Calculated properties

rock-salt cadmium sulfide was studied in rev-vdW-DF2 (remark: doubtful; without LO-TO splitting), where its maximum zone-center phonon frequency (no LO-TO splitting) equals 136 cm-1. In the lab, CdS (F-43m) shows a highest zone-centre phonon of 246 cm⁻¹ (film, 4.1 nm, 100 K, in situ resonant Raman).
rhombohedral graphite (C) (R-3m) (+2% biaxial strain in the (0001) plane) was studied in LDA (remark: without LO-TO splitting), where its maximum zone-center phonon frequency (no LO-TO splitting) equals 1481 cm-1. In the lab, unstrained C (diamond, Fd-3m) shows a highest zone-centre phonon of 1332 cm⁻¹ (single crystal, T2g, Raman).